Calculated properties

baddeleyite (zirconium oxide) (+2% [001] uniaxial strain, lateral dimensions fixed) was studied in HSE06@PBE, where its calculated minimum direct band gap equals 5.644 eV. When unstrained ZrO2 (monoclinic, P21/c) is measured, the smallest direct gap is 5.3 eV (electron energy loss spectroscopy). Within DFT (PBE), niobium monophosphide [#109] is found to have a C44 of 98.39 GPa, an isotropic Poisson ratio (VRH) of 0.264, a longitudinal wave velocity of the polycrystalline aggregate of 7.157 km/s, a transverse elastic wave velocity in the polycrystal of 4.054 km/s and a θD^el of 532.9 K. Experimentally, NbP (I41md) has a C44 of 109 GPa (tetragonal non-centrosymmetric, single crystal, 77 K, ultrasound pulse-echo). Within PBE+U, SrVF7 [#11] is found to have a ΔHf of -3.25 eV per atom. Lu2TaNbO8 [#71] (+2.4% [001] uniaxial strain, lateral dimensions fixed) was studied in DFT (r2SCAN), where its nearest-neighbor distance averaged over all atoms equals 2.019 Å, its minimum first-shell distance around Ta equals 1.955 Å and its longest Ta–X distance (X = first-shell neighbor) equals 2.048 Å. Ta4WVC6 [#156] (constrained to the Ta4WZrC6 lattice) was studied in DFT (PBE), where its density of states within about 0.4 eV of the Fermi energy equals 0.414 states/eV per atom. Within HSE06@PBE, α-CdSO4 [Pmn21] is found to have a calculated E_gap of 4.90 eV. Within DFT (PBEsol), calcium difluoride [#136] is found to have an average volume per atom of 15.7 Å3/atom. In the lab, CaF2 (Fm-3m) shows a volume of 13.58 Å³/atom (diffraction). Within HSE06@PBE, In2SeS [#31] (biaxially strained by +0.8% in the (001) plane) is found to have a calculated E_gap of 1.94 eV. hcp Rh [P63/mmc] (at 4.5 GPa) was studied in DFT (r2SCAN), where its min. optical phonon freq. at Γ (imag. as negative) equals 156.8 cm^-1. indite (iron thioindate) (+1.2% axial strain in the [001] direction) was studied in PET-OMat-S (machine-learned potential), where its elastic strain energy equals 0.586 meV atom⁻¹ and its axial stress under uniaxial loading (tensile positive) equals 0.708 GPa. Within DFT (PBEsol), W3Ag [#65] (at 4.5 GPa) is found to have an average volume per atom of 15.6 Å3/atom. AgLi3H8N4 [#82] was studied in vdW-DF-C09, where its electron effective mass equals 0.51 m_e. Within rev-vdW-DF2, TaMoRe2 [#10] is found to have a calculated E_gap of 0.00 eV. Within DFT-LDA, Fe2CoPt2 [#107] is found to have a magnetic moment per atom of 1.49 μB/atom. CoPt2Cu2 [R3m] was studied in WC, where its density of states within about 0.2 eV of the Fermi energy equals 0.777 states/eV per atom, its spin polarisation near the Fermi level equals -54.40 % and its maximum site-projected spin moment equals 1.767 μ_B. Within DFT (PBE), 413 MAX phase Ti4AlN3 (remark: without LO-TO splitting) is found to have a highest Γ-point phonon frequency of 596 cm^-1. Measurements on Ti4AlN3 (P63/mmc) find a highest zone-centre phonon of 596 cm⁻¹ (highest Raman-active mode, E1g, Raman spectroscopy). Within DFT (PBEsol), LiCu2 [#164] is found to have a density of 6.303 g cm⁻³, a nearest-neighbor distance averaged over all atoms of 2.525 Å, an a-axis lattice constant of 2.525 Å, a unit-cell edge length c of 6.397 Å and a ⟨dNN⟩ (Cu site, 12-fold coordination) of 2.550 Å. SrMgH4 [#123] was studied in DFT (PBE), where its average volume per atom equals 12.6 Å3/atom. grattarolaite (Fe3PO7) was studied in PET-OMat-S (machine-learned potential) (remark: not the ground state; without LO-TO splitting), where its highest Γ-point phonon frequency equals 1028 cm^-1. Within GFN1-xTB (tight binding), WMoS4 [#187] ((0001) in-plane biaxial strain of +3%, no out-of-plane cell relaxation) (remark: doubtful: it relaxed to a cell whose proportions differ from the given one's by over 8%) is found to have an electron effective mass of 0.78 m_e. Within DFT (PBEsol), VMoB4 [P-6m2] is found to have a density of states within about 0.4 eV of the Fermi energy of 0.311 states/eV per atom. Pb2ZrTiO6 [P4/mmm] was studied in DFT (PBEsol), where its a-axis lattice constant equals 5.682 Å, its unit-cell edge length c equals 4.058 Å, its density equals 8.232 g cm⁻³ and its nearest-neighbor distance averaged over all atoms equals 2.148 Å. Within EAM (force field), FePtNi [#156] ((0001) in-plane biaxial strain of +3%, no out-of-plane cell relaxation) is found to have an elastic strain energy of 26.07 meV atom⁻¹ and a direction-averaged in-plane stress σip (positive for tension) of 10.71 GPa. Within MACE-MPA-0 (machine-learned potential), SnGe [#44] (+1% axial strain in the [010] direction) is found to have an elastic strain energy of 0.400 meV atom⁻¹ and an axial stress under uniaxial loading (tensile positive) of 0.438 GPa.